Simulation summary

- tetragonal Tl4PbTe3 [I4/mcm, tetragonal]: GGA-PBEsol calculated E_g 0.00 eV [observed: band gap 0.19 eV (tetragonal, single crystal, ellipsometry / UV-vis diffuse reflectance)]
- In3SbAs2 [P3m1]: PBE0 calculated E_g 0.00 eV
- tetradymite-type Sb2SeTe2 [R-3m, rhombohedral], (0001) in-plane biaxial strain of +0.75%: HSE06 hybrid DFT (remark: doubtful: the step to a band edge, which was taken from another method's bands, may not hold here) calculated E_g 0.00 eV [observed: unstrained Sb2SeTe2 (R-3m): band gap 0.34 eV (296 K, optical transmission)]
- WC-type niobium nitride, +2.25% biaxial strain in (0001), no Poisson relaxation: GGA-PBEsol calculated E_g 0.00 eV [observed: unstrained NbN (phase not stated): band gap 0 eV (a metal, no gap)]
- monoclinic Si2GeO6 [C2, monoclinic], (001) in-plane biaxial strain of +1.6%: rev-vdW-DF2 calculated E_g 4.73 eV
- cubic double perovskite barium iron molybdate, at 4 GPa: HSE06 hybrid DFT calculated E_g 0.00 eV
- MoSSe, two-dimensional crystal, in-plane ε_xx = ε_yy = -1%: PBE0@PBE calculated E_g 2.86 eV
- monoclinic PbSi7 [Pm, monoclinic]: HSEsol calculated E_g 0.00 eV
- ZrTiCl6 [P-31m]: rev-vdW-DF2 calculated E_g 0.00 eV
- ScZnAlO4 [R3m], +1.5% biaxial strain in the (0001) plane, other dimensions held: DFT-LDA calculated E_g 3.23 eV
- Li [Im-3m], started as I-43d: PW91 calculated E_g 0.00 eV [observed: band gap 0 eV (bcc, a metal, no gap)]
- α-NaH2N, ε_[001] = +3%, uniaxial: HSE06@PBE calculated E_g 3.29 eV